* C2 Mo1 Ti1(11-20) (R-3m), film thickness 6.1 Å: r2SCAN meta-GGA work function 4.08 eV
* Mg2GeSiN4 (Pc), neutral Si-on-Ge antisite, 32-atom cell: HSE06 hybrid DFT calculated widest gap near the Fermi level 4.834 eV, calculated gap between filled and empty levels 4.834 eV
* TlGaPAs (P3m1), (11-20) surface, 8.2 Å film: DFT (PBE) ionization energy 5.05 eV
* YScCu2 (P4/mmm): PET-OMAD-S (machine-learned potential) volume 18.3 Å³/atom
* La2 Mo1 N4 Ti1 (P-6m2), S_N center (next to 3 La, 1 N and 3 Ti), 1 out of 16: DFT-LDA density of states within about 0.4 eV of the Fermi level 0.300 states/eV per atom
* L12 Fe₃Ge, Ge_Fe (q = 0) center, 32-atom simulation cell: DFT (PBE) density of states within about 0.4 eV of the Fermi level 0.920 states/eV per atom, spin polarisation near the Fermi level -39.02 %, net spin moment of the cell 47.17 μB, largest spin moment on one atom 2.336 μB
* S2 Sn1 (Fd-3m): DFT (PBE) calculated widest gap near the Fermi level 1.161 eV, calculated gap between filled and empty levels 1.161 eV; vs measured: S2 Sn1 (P-3m1): band gap = 2.31 eV
* Ni17 Th2 (P6₃/mmc), V_Th (q = 0) center (20-fold site), 38-atom simulation cell: DFT (PBEsol) density of states within about 0.4 eV of the Fermi level 1.465 states/eV per atom, spin polarisation near the Fermi level -42.64 %, net spin moment of the cell 13.31 μB, largest spin moment on one atom 0.600 μB
* Bi1 Mn1 Sb1 Te4 (R3m), nanosheet, 2-layer stack: PBE+D3(BJ) mean distance to the nearest neighbour 2.947 Å, height between the outermost atoms 24.10 Å, mean spacing of the layers 13.39 Å
* Al1 Cu1 Ti2 (P4/mmm), Nᵢ (q = 0) center, relative to the pure elements, supercell of 32 atoms: DFT-LDA (remark: doubtful: it includes the strain energy of another functional's geometry) defect formation energy -3.64 eV
* hafnon (HfSiO₄): DFT (PBE) energy of formation -3.14 eV/atom; vs measured: formation enthalpy = -2050 kJ/mol (powder, 298 K, drop solution calorimetry)
* CuAu-ordered Ga₂PAs, S_P center, 1 out of 8: DFT (PBEsol) calculated widest gap near the Fermi level 0.831 eV, calculated gap between filled and empty levels 0.000 eV; vs measured: undoped Ga2PAs (alloy, F-43m): band gap = 2.0 eV (300 K)